With DFT (r2SCAN), we obtain for B1 lanthanum phosphide (biaxial ε∥ = +2.4%, (001) plane) a volume of 29.1 Å³/atom. Experimentally, unstrained LaP (Fm-3m) has a volume of 27.18 Å³/atom (diffraction).

Calculations on orthorhombic IrPdSi2 [#31] (biaxial ε∥ = -3%, (001) plane) with DFT-PBEsol yield a volume of 13.8 Å³/atom.

With DFT-PBE, we obtain for high-temperature hexagonal cesium copper trichloride [#194] (pressurized to 1 GPa) a volume of 26.6 Å³/atom. Experiment gives CsCuCl3 (P6122) at ambient pressure a volume of 26.94 Å³/atom (diffraction).

With SevenNet-l3i5 (machine-learned potential), we obtain for monoclinic ScGaO3 [#8] a volume of 11.6 Å³/atom.

Calculations on trigonal TiMoCN [#156] (biaxial ε∥ = -3.6%, (10-10) plane) with DFT-PBEsol yield a volume of 9.5 Å³/atom.

With DFT (LDA), we obtain for monoclinic In3Se2S [#8] a volume of 27.2 Å³/atom.

With DFT-PBEsol, we obtain for hexagonal Rb4PCl [#187] a volume of 34.9 Å³/atom.

With MEAM (force field), we obtain for B2 PdAl [#221] (pressurized to 5 GPa) a volume of 12.9 Å³/atom.